| formula | symmetry | experimental value | method | volume [Å³/atom] |
|---|---|---|---|---|
| orthorhombic CoCeGe$_{2}$ | Cmcm | - | r2SCAN | 18.5 |
| tetragonal LiKO | P4/nmm | - | r2SCAN | 12.9 |
| orthorhombic PtYSi | Pnma | - | r2SCAN | 18.6 |
| half-Heusler BiMgLi | - | - | r2SCAN | 25.9 |
| trigonal rubidium hexafluorogermanate | - | volume = 15.61 Å³/atom (diffraction) | r2SCAN | 15.6 |
| monoclinic KSbS$_{2}$ | C2/c | - | r2SCAN+rVV10 | 28.6 |
| KZnP | P63/mmc | volume = 24.48 Å³/atom (diffraction) | r2SCAN | 24.1 |
| hexagonal Rh$_{3}$W | P6$_{3}$/mmc | volume = 14.00 Å³/atom (diffraction) | r2SCAN | 14.0 |
| AgMg2InS4 | Cm | - | r2SCAN | 23.6 |
| Heusler AlHfNi$_{2}$ | Fm$\bar{3}$m | - | PBEsol | 13.7 |
| rhombohedral Na$_{2}$MgC$_{2}$O$_{6}$ | R$\bar{3}$m | Na2MgC2O6 (R-3): volume = 10.54 Å³/atom (diffraction) | r2SCAN | 10.6 |
| cubic YLiCs$_{2}$I$_{6}$ | Fm$\bar{3}$m | - | r2SCAN+rVV10 | 41.7 |